First-principles data

Compound  Space group  Case  Theory  Remark  Highest zone-center phonon [cm⁻¹]  measured
KRb3AuICl2  Pm, No. 6  -  PBEsol  without LO-TO splitting  128  -
BeHgGeS4  I-4, No. 82  -  HSE06  without LO-TO splitting  545  -
KH2I  Pmmn, No. 59  -  r2SCAN+D3(BJ)  without LO-TO splitting  4364  -
HgZn3Te4  R3m  -  MACE-MPA-0+D3(BJ) (machine-learned potential)  without LO-TO splitting  187  -
CrC2  P6/mmm, No. 191  -  PBEsol  not the ground state; without LO-TO splitting  1409  -
CuO  P42/mmc, No. 131  -  r2SCAN  without LO-TO splitting  541  CuO (monoclinic tenorite, C2/c): highest zone-centre phonon = 633.5 cm⁻¹ (powder, in situ Raman)
NaSrAlH6  F-43m, No. 216  strained +4.5% in shear between [001] and [110]  PBEsol  without LO-TO splitting  1509  -
β-MoB  Cmcm  +1.6% biaxial strain in the (001) plane  MACE-MPA-0 (machine-learned potential)  without LO-TO splitting  679  -
NiAs-type AlAs  P63/mmc, No. 194  (0001) plane strained biaxially by -1.2%  r2SCAN  without LO-TO splitting  401  unstrained AlAs (zinc blende, F-43m): highest zone-centre phonon = 363 cm⁻¹ (Raman)
TiMoPd  P4/nmm, No. 129  lattice parameters set to VMoPd values  PET-OMAD-S (machine-learned potential)  without LO-TO splitting  301  -
SbO  P-3m1  -  r2SCAN+D3(BJ)  without LO-TO splitting  358  -
MnRh2Al  Fm-3m, No. 225  -  optB88-vdW  without LO-TO splitting  306  -
SrRuP  P4/nmm, No. 129  (001) plane strained biaxially by -0.8%  SevenNet-0 (machine-learned potential)  without LO-TO splitting  349  -
Mg3Cd3Se5Te  P3m1, No. 156  uniaxial strain ε = -0.8% along [0001]  HSE06  without LO-TO splitting  312  -
LaGaAsF  P4/nmm, No. 129  -  PET-MAD-S 1.6 (machine-learned potential)  without LO-TO splitting  269  -
SrV2O6  C2/m  +1.6% biaxial strain in the (010) plane  r2SCAN  without LO-TO splitting  942  -